At the revPBE level, HfZrNi6 (space group P-6m2) (+3% uniaxial strain along [11-20], other dimensions held) shows a calculated bandgap of 0.00 eV.

According to hybrid DFT (HSE06), orthorhombic Al1 As1 In1 P1 (space group Pmm2, No. 25) (+1% uniaxial strain along [100]) has a calculated bandgap of 1.84 eV.

In experiments on unstrained Na1 Nb1 O3 (perovskite, Pbcm), the band gap is 3.3 eV. At the DFT (PBEsol) level, rhombohedral Na1 Nb1 O3 (space group R3m, No. 160) (+1.6% uniaxial strain along [0001], other dimensions held) shows a calculated bandgap of 2.52 eV.

At the DFT (r2SCAN) level, La2Ag17 (space group R-3m) (on the lattice of La2Zn17) shows a calculated bandgap of 0.00 eV.

Experiment gives unstrained As2 Zn3 (α) a band gap of 0.93 eV (298 K). At the B3LYP level, cubic As2 Zn3 (space group Ia-3, No. 206) (+2% biaxial strain in the (001) plane) (remark: doubtful: the step to a band edge, which was taken from another method's bands, may not hold here) shows a calculated bandgap of 0.16 eV.

According to r2SCAN+rVV10, WPtSe4 (space group P3m1) has a calculated bandgap of 0.00 eV.

According to DFT-LDA, orthorhombic C4 Nb1 Ti1 W2 (space group Pmm2, No. 25) (at 10 GPa) has a calculated bandgap of 0.00 eV.

At the DFT (PBE) level, monoclinic Cd1 Hg1 S1 Te1 (space group P2, No. 3) (+1.5% biaxial strain in the (100) plane) shows a calculated bandgap of 0.43 eV.

In experiments on unstrained S2 Zr1 (P-3m1), the band gap is 1.82 eV. According to DFT-LDA, trigonal S2 Zr1 (space group P-3m1, No. 164) (-1.5% biaxial strain in the (0001) plane, other dimensions held) has a calculated bandgap of 0.40 eV.

In the lab, unstrained Cl1 Tl1 (CsCl structure, Pm-3m) shows a band gap of 3.25 eV (4.2 K, indirect, X6+ to R6-). At the HSE06@PBE level, cubic Cl1 Tl1 (space group Fm-3m, No. 225) (+1.5% shear strain between [110] and [001]) shows a calculated bandgap of 3.21 eV.

At the r2SCAN+rVV10 level, hexagonal Br2 P1 Pb1 Sc1 (space group P-6m2, No. 187) (on the lattice of ScPbPI2) shows a calculated bandgap of 1.34 eV.

At the DFT (PBEsol) level, cubic K1 La1 Nb1 O6 Ru1 (space group F-43m, No. 216) shows a calculated bandgap of 0.00 eV.

According to HSE06@PBE, orthorhombic Ba1 Ca1 Ga4 O8 (space group Imm2, No. 44) has a calculated bandgap of 4.90 eV.

When Mg0.5Zn0.5O (alloy, P63mc) is measured, the band gap is 4.5 eV (film). According to DFT (PBE), monoclinic ordered Mg0.5Zn0.5O (space group C2/m, No. 12) (+3% biaxial strain in the (001) plane) has a calculated bandgap of 1.94 eV.

In the lab, RuAl2 (Fddd) at ambient pressure shows a band gap of 0.3 eV (polycrystal, 95% dense, Arrhenius fit of resistivity above 500 K). At the DFT (PBE) level, RuAl2 (space group I4/mmm) (at 8 GPa) shows a calculated bandgap of 0.00 eV.

According to DFT (PBEsol), rhombohedral C1 In2 S1 (space group R3m, No. 160) (+2% biaxial strain in the (0001) plane) has a calculated bandgap of 0.00 eV.

At the DFT (PBEsol) level, orthorhombic Ga2 In1 N4 Y1 (space group Pmmm, No. 47) shows a calculated bandgap of 0.00 eV.

At the rev-vdW-DF2 level, Nb4S3Se4Te (space group P3m1) (on the lattice of Mo4S3Se4Te) shows a calculated bandgap of 0.00 eV.

At the mBJ level, monoclinic Ge1 Hf1 O7 Y2 (space group Cm, No. 8) (+1.6% uniaxial strain along [010]) shows a calculated bandgap of 6.64 eV.

According to DFT (PBEsol), β-SnF2 has a calculated bandgap of 3.15 eV.

At the r2SCANh level, trigonal I1 Sb1 Zn2 (space group P3m1, No. 156) (on the lattice of Zn2AsI) shows a calculated bandgap of 0.20 eV.

At the DFT (PBE) level, TaVO5 (space group Pmc21) (on the lattice of TaNbO5) shows a calculated bandgap of 1.36 eV.

Measurements on unstrained C2 Na2 Pd1 (P-3m1) find a smallest direct gap of 2.09 eV (powder, diffuse reflectance). At the DFT (PBEsol) level, trigonal C2 Na2 Pd1 (space group P-3m1, No. 164) (+2.4% biaxial strain in the (0001) plane) shows a calculated bandgap of 0.70 eV.

According to DFT (PBEsol), tetragonal Eu1 Hf1 O2 S1 (space group P4/mmm, No. 123) has a calculated bandgap of 0.00 eV.

According to PBE+D3, Bi3SbPO4Cl (space group Cm) (+2.4% biaxial strain in the (001) plane, other dimensions held) has a calculated bandgap of 1.10 eV.

At the DFT (r2SCAN) level, rhombohedral Mg1 Si2 (space group R-3m, No. 166) shows a calculated bandgap of 0.00 eV.

According to GW (G0W0 from PBE), SnPtS4 (space group P2/m) (-1% biaxial strain in the (100) plane) has a calculated bandgap of 1.53 eV.

According to DFT (r2SCAN), cubic Cs1 F6 Mn1 Na1 (space group F-43m, No. 216) has a calculated bandgap of 3.65 eV.

According to DFT (PBEsol), W2MoO9 (space group Cmmm) has a calculated bandgap of 0.24 eV.

At the RPBE+D3 level, trigonal Ga6 In2 S3 Se5 (space group P3m1, No. 156) (at 1 GPa) shows a calculated bandgap of 0.89 eV.

At the DFT (PBE) level, rhombohedral Al1 B3 N4 (space group R3m, No. 160) (at 3 GPa) shows a calculated bandgap of 2.90 eV.

As measured, unstrained HfS0.5Se1.5 (alloy, P-3m1) has a band gap of 1.35 eV (300 K, optical absorption edge). At the PBE+D3(BJ) level, trigonal ordered HfS0.5Se1.5 (space group P3m1, No. 156) (-1.2% uniaxial strain along [11-20]) (remark: doubtful: the gap is so narrow that the bands may be crossed or inverted) shows a calculated bandgap of 0.14 eV.